Computed values

Ca8Ni15SiO24(O2)8 (space group Pm) by r2SCAN+U => V/N 13 Å^3/atom
Al₃Co₇ (space group C2/m, monoclinic) by r²SCAN => V/N 11 Å^3/atom
BaCHF₂ (space group P3̄, trigonal) by r2SCAN+rVV10 => V/N 14 Å^3/atom
Al₄PbBaB₄O₁₄ (space group Amm2, orthorhombic) by r²SCAN => V/N 12 Å^3/atom
Y₃DyS₆ (space group P2₁/m, monoclinic) by r2SCAN+rVV10 => V/N 23 Å^3/atom
Mg₂Sc₆B₈F (space group P3m1, trigonal) by r²SCAN => V/N 13 Å^3/atom
Al₁₃MgNaTe₂₀ (space group P1, triclinic) by r2SCAN+rVV10 => V/N 32 Å^3/atom
GeTeS (space group P21/c) by r2SCAN+rVV10 => V/N 30 Å^3/atom
Be₇MgSi₈P₁₆ (space group P4̄, tetragonal) by LAK => V/N 17 Å^3/atom
Ga₄Fe (space group Im3̄m, cubic) by r²SCAN => V/N 17 Å^3/atom
RhCoGe₂ (space group P2₁, monoclinic) by r²SCAN => V/N 14 Å^3/atom
SnMgK₂ (space group Cmcm, orthorhombic) by r²SCAN => V/N 37 Å^3/atom
CuLaOTe (space group P4/nmm, tetragonal) by r²SCAN => V/N 20 Å^3/atom
Bi₃Sc₄Sb (space group Pm3̄m, cubic) by r2SCAN+rVV10 => V/N 26 Å^3/atom
Be₄CdTe₅ (space group I4̄m2, tetragonal) by r2SCAN+rVV10 => V/N 25 Å^3/atom
Hf₂GeSiAs₂ (space group P4̄m2, tetragonal) by r²SCAN => V/N 18 Å^3/atom
Pt₃LiSi₆ (space group Immm, orthorhombic) by r²SCAN => V/N 15 Å^3/atom
CoGa₅B₆O₁₈ (space group P1̄, triclinic) by r²SCAN => V/N 8 Å^3/atom
Co₃Ni₂Li₅O₁₀ (space group P1̄, triclinic) by r2SCAN+U => V/N 8 Å^3/atom
Mn₁₃As₁₂O₃₈H₁₄ (space group P1̄, triclinic) by r2SCAN+U+rVV10 => V/N 14 Å^3/atom
CuO (space group P1̄, triclinic) by r2SCAN+U+rVV10 => V/N 10 Å^3/atom [lab value: CuO (C2/c): volume = 10.11 Å³/atom (diffraction)]
Ta₂Hf₄KN₉ (space group C2/m, monoclinic) by r²SCAN => V/N 16 Å^3/atom
Bi₂Mg (space group C2/m, monoclinic) by r2SCAN+rVV10 => V/N 29 Å^3/atom
W10Hg3Si16 (space group I4/mmm) by r2SCAN+rVV10 => V/N 15 Å^3/atom
VHf₄Te₄ (space group I4/m, tetragonal) by GGA-PBEsol => V/N 23 Å^3/atom
Sn₂Ir₃Y (space group Pmmn, orthorhombic) by r²SCAN => V/N 20 Å^3/atom
Ti2TaO6 (space group C2/m) by r2SCAN+U => V/N 11 Å^3/atom
Ba2SnTe4 (space group Pbam) by r2SCAN+rVV10 => V/N 38 Å^3/atom
As₂O₅ (space group P2₁/c, monoclinic) by r2SCAN+rVV10 => V/N 11 Å^3/atom [lab value: As2O5 (P212121): volume = 12.07 Å³/atom (diffraction)]
MnCdO₂ (space group R3̄m, rhombohedral) by r2SCAN+U => V/N 12 Å^3/atom
BiScO4 (space group I41md) by r2SCAN+rVV10 => V/N 13 Å^3/atom
Ta₃Zr₂La₂NaS₁₀ (space group Amm2, orthorhombic) by r²SCAN => V/N 21 Å^3/atom